According to PBEsol, a neutral vacancy on the gallium sublattice (site 1 of 2) in Ga2AlP3 in P3m1 (supercell size: 24 atoms, reference: pure elements) (remark: doubtful: it includes the strain energy of another functional's geometry) has an E_f of 4.29 eV. According to PBEsol, Ti substituting for Ta (site 1 of 2) in Ta2NbP3 in C2 (1 in 10) has a density of states within about 0.4 eV of the Fermi energy of 0.289 states/eV per atom. At the HSE06@PBE level, Na2LiGaAs2(110) surface in Cmce (film 13.9 angstroms in thickness) shows a calculated min. direct gap of 1.350 eV. At the rVV10 level, germanium-site aluminum (site 2 of 4) in Ge4STeSe2 in Pm (sublattice concentration 1/16) (remark: doubtful) shows a total spin magnetic moment of the cell of 0.101 μB and a largest local magnetic moment (spin contribution) of 0.010 μB. At the PBE level, orthorhombic antiperovskite Ca3NAs(001) surface (film 10.0 angstroms in thickness) (remark: doubtful: it includes the strain energy of another functional's geometry) shows a surface energy σ of 0.91 J m-2. According to PBE, RuZnB4 in Pmm2 has a bulk modulus B of 210 GPa. At the optB88-vdW level, the (010) surface of Al4PAs2Sb in Cm (8.1 Å film) shows a surface energy σ of 0.81 J m-2. According to HSE06@PBE, a neutral zinc antisite on the magnesium site in MgZnO2 in P3m1 (calculated in a cell of 36 atoms) has a calculated largest spacing between adjacent energy levels near the Fermi level of 3.499 eV and a calculated energy of the lowest unoccupied state relative to the highest occupied state of 3.499 eV. As measured, MgZnO2 (alloy, P63mc) has a band gap of 4.5 eV (film). According to LDA, a neutral interstitial hydrogen atom in hexagonal ReB2 (24-atom host supercell, Re-rich regime) (remark: doubtful: it includes the strain energy of another functional's geometry) has an E_f of 0.57 eV. At the PET-OMAD-S (machine-learned potential) level, TaS2 in R-3m (remark: doubtful: it includes the strain energy of another functional's geometry) shows an E_f of -1.10 eV atom⁻¹. Experiment gives TaS2 (hexagonal) a formation enthalpy of -354 kJ/mol, or -1.223 eV/atom (298 K). According to r2SCAN, hafnium-site titanium (site 1 of 2) in Hf4WC5 in R-3m (sublattice concentration 1/12) has a density of states within about 0.4 eV of the Fermi energy of 0.173 states/eV per atom. At the WC level, Al5PAs2Sb2 in Cm shows a calculated largest spacing between adjacent energy levels near the Fermi level of 0.914 eV and a calculated energy of the lowest unoccupied state relative to the highest occupied state of 0.914 eV. At the PBE level, BiSb3SeTe5(010) surface in Cm (film 6.4 angstroms in thickness) shows a calculated min. direct gap of 0.227 eV. According to PBEsol, Si3Ge2Sn(010) surface in Imm2 (H-passivated thin film, t = 6.0 Å) has an E_vac − E_CBM of 3.50 eV. At the HSE06@PBE level, Ta3N5 in Cmcm shows a calculated VBM–CBM gap of 2.40 eV. At the revPBE level, WMoN2 in P6_3/mmc (remark: doubtful: the average over energy may be far from the value at the Fermi level itself, and can even change the other way) shows a density of states within about 0.4 eV of the Fermi energy of 0.386 states/eV per atom.